NaNbWO₆ [Imma, no. 74] by MACE-MPA-0+D3(BJ) (machine-learned potential) → V/N 15.8 A^3/atom
Gd₂TiN₃ [Immm, no. 71], (100)-plane biaxial strain: +2% by PBEsol → V/N 13.2 A^3/atom
InGa₂P₃ [P6₃mc, no. 186] by PET-OMat-S (machine-learned potential) → c44 34.11 GPa, Hill-averaged Poisson ratio 0.254, Vickers hardness (empirical model) 5.973 GPa, aggregate compressional wave velocity VP 5.324 km/s, isotropic aggregate VS 3.058 km/s, elastic-constant Debye temperature TD 357.0 K
SrSi₆N₈ [Imm2, no. 44] by r2SCAN → cell length a 7.878 Å, lattice parameter b 9.284 Å, lattice parameter c 4.812 Å, calculated density 3.474 g/cm3, mean distance to the closest neighbouring atom 1.776 Å; vs experiment: a = 7.855, b = 9.26, c = 4.801 Å (single crystal, single-crystal X-ray diffraction, on the paper's own axes)
pyrochlore Cd₂Ta₂O₇ by HSE06@PBE → calculated band-gap energy 3.53 eV; vs experiment: band gap 3.35 eV
GaAlAsSb [Pmm2, no. 25], -2.25% axial strain in the [100] direction by PET-OMat-S+D3(BJ) (machine-learned potential) → strain energy Es 3.888 meV per atom, axial stress under uniaxial loading (tensile positive) -2.152 GPa
ZnSe [P63mc], on the lattice of ZnS by PBE+D3(BJ) → calculated band-gap energy 1.95 eV; vs experiment: unstrained ZnSe (wurtzite, P63mc): band gap 2.8 eV (300 K, direct)
Ti₃NO₃ [R3̄m, no. 166] by MACE-MPA-0 (machine-learned potential) → lowest zone-centre optic mode frequency (negative when imaginary) -63.09 cm^-1
Mo₄AlSe₈ [R3m, no. 160] by PBE → maximum local spin moment 0.224 Bohr magnetons, energy relative to the F4̄3m phase -4.40 meV per atom
In₄Ga₂P₃As₃ [Cm, no. 8], +2% axial strain in the [001] direction by r2SCAN → V/N 25.3 A^3/atom
VN [P6₃/mmc, no. 194] by r2SCAN → compression modulus 342 GPa; vs experiment: VN (Fm-3m): bulk modulus 268 GPa (single crystal, film, Voigt-Reuss-Hill average of measured single-crystal elastic constants)
ordered Ge₀.₈₇₅Si₀.₁₂₅C [P3m1, no. 156], (0001)-plane biaxial strain: +0.8% by GFN1-xTB (tight binding) → V/N 13.4 A^3/atom